CdTe, (110) film, about 9 Å thick, with S for the outermost Te | HSE06@PBE | EA: 4.41 eV
GeSi2N4 [Pm, No. 6], neutral vacant Ge site (site 2 of 2), pure-element reservoirs, 28-atom supercell | DFT (PBEsol) (remark: doubtful: it includes the strain energy of another functional's geometry) | defect formation enthalpy ΔH_f: 9.33 eV
orthorhombic GeS, 2D slab, 3 monolayers | rev-vdW-DF2 | cleaving energy: 0.52 J m-2
Ti2CN [P-3m1], neutral Ti vacancy (next to 3 C and 3 N), 48-atom cell, from the pure elements | SevenNet-l3i5 (machine-learned potential) | defect formation enthalpy ΔH_f: 6.08 eV
CsCl-type KI, Br atom occupying an I lattice site, 1 of 16 replaced | DFT (PBEsol) | ΔE_sub: -0.35 eV
Sr2GaTaO6 [I4/m, No. 87] | SCAN (remark: doubtful: it includes the strain energy of another functional's geometry) | enthalpy of formation: -3.09 eV per atom
Zr2TiNbN4 [C2/m], (010) surface, 7.9 Å film | r2SCAN meta-GGA (remark: doubtful: it includes the strain energy of another functional's geometry) | surface energy per unit area: 2.70 J m-2
Pd2SnGe (100) [Pmn21, No. 31], film thickness 3.6 Å | DFT (PBEsol) (remark: doubtful: it includes the strain energy of another functional's geometry) | surface energy per unit area: 1.19 J m-2
TaNb3N4 [Imm2, No. 44] | PET-MAD-S 1.6 (machine-learned potential) | enthalpy of formation: -1.37 eV per atom
Ta2VC3 (010) [Immm, No. 71], film thickness 4.4 Å | DFT (PBEsol) | average nearest-neighbor distance: 2.094 Å | distance between the top and bottom atomic planes of the slab: 2.389 Å | minimum interatomic distance: 2.071 Å
SnPtSe4 [P-3m1, No. 164] | rVV10 | lattice constant a: 3.883 Å | c lattice constant: 11.12 Å
MgZnO2, (110) slab, around 8 Å thick, {100} surface in the parent cubic setting, substitutional Sn on the outermost Zn sites | DFT (PBEsol) | EA: 2.80 eV
Ta2O5 [Cmmm, No. 65] | DFT (PBE) | calculated energy gap: 2.21 eV; vs measured: Ta2O5 (phase not stated): band gap = 3.9 eV
SnSi7 [R3m, No. 160] | DFT (PBE) | lattice constant a: 3.965 Å | c lattice constant: 39.03 Å
AlCu [P21/m], neutral Al-on-Cu antisite (12-fold site), 32-atom cell, Cu-rich | MACE-MPA-0 (machine-learned potential) | defect formation enthalpy ΔH_f: 0.66 eV
Sb2Te3 [Pnma, No. 62], 2D slab, 1L | HSE06@PBE | EA: 3.83 eV
Ru2Pt [R32, No. 155], neutral Ru on the Pt site, 24-atom supercell | DFT (PBEsol) | N(E) within ~0.4 eV of E_F: 1.062 states/eV per atom
InGa3Sb2As2 [Amm2, No. 38] | PET-OMat-S (machine-learned potential) | enthalpy of formation: -0.18 eV per atom
ZrTi2Se6, 2D slab | PET-MAD-S 1.6 (machine-learned potential) | largest normal-mode wavenumber at the simulation cell's Brillouin-zone center: 296.4 cm^-1
Sn2S3Se [C2/m, No. 12], 2D slab, 1L | PBE+D3(BJ) | calculated minimum direct band gap: 1.156 eV
HfSnS4 [C2/m], sheet, 1 layer | SevenNet-0 (machine-learned potential) (remark: doubtful: it includes the strain energy of another functional's geometry) | enthalpy of formation: -0.98 eV per atom
zinc blende BP [F-43m, No. 216], neutral P on the B site, 54-atom supercell | DFT (PBEsol) | calculated widest band gap in the vicinity of the Fermi level: 0.786 eV | calculated E_LUMO − E_HOMO: 0.000 eV; vs measured: undoped BP (F-43m): band gap = 2.0 eV (300 K)
In5GaSe5S [P3m1, No. 156], neutral vacant Se site (site 3 of 5), 36-atom supercell | PBE+D3(BJ) | calculated widest band gap in the vicinity of the Fermi level: 0.498 eV | calculated E_LUMO − E_HOMO: 0.498 eV
Ga2AlP2Sb, (11-20) slab, around 8 Å in thickness, indices relative to the ordered structure's axes, outermost Sb exchanged for Bi | DFT (PBE) | EA: 3.75 eV
HgTe (10-10) [P3221, No. 154], film thickness 9.6 Å | HSE06@PBE | VBM depth below vacuum: 5.18 eV; vs measured: HgTe (F-43m): ionisation energy = 5.5 eV (photoelectric threshold)
TiRe2 [P63/mmc] | r2SCAN meta-GGA | calculated energy gap: 0.00 eV
hexagonal CdS, Sb atom occupying a S lattice site, 1 of 18 replaced | PBE0 | calculated E_LUMO − E_HOMO: 1.198 eV | cell spin magnetic moment: 1 μ_B | maximum site-projected spin moment: 0.276 μ_B
Ge4STe2Se, sheet | HSE06 hybrid DFT (remark: doubtful: it includes the strain energy of another functional's geometry) | enthalpy of mixing from the two-dimensional end members Ge4SSe3 and Ge4STe3 of the same structure type: 3.577 meV atom⁻¹
Na5Cl4Br [R-3m, No. 166], neutral interstitial H, pure-element reservoirs, 30-atom supercell | PET-OMat-S (machine-learned potential) | defect formation enthalpy ΔH_f: 2.39 eV
CoNiB [Ima2, No. 46] | TPSS | N(E) within ~0.4 eV of E_F: 0.974 states/eV per atom | DOS spin polarization near E_F: -40.73 % | maximum site-projected spin moment: 0.750 μ_B
GeSi4C [Cm, No. 8] | DFT (PBE) | N(E) within ~0.4 eV of E_F: 0.075 states/eV per atom
In2Al2AsSb3 [R3m, No. 160], Cd atom occupying an In lattice site (site 1 of 2), 1 of 8 replaced | DFT-LDA | lattice constant a: 4.341 Å | c lattice constant: 43.18 Å | average nearest-neighbor distance at the 4-coordinate dopant site: 2.703 Å | per-atom volume change ΔV/V_0: -0.537 %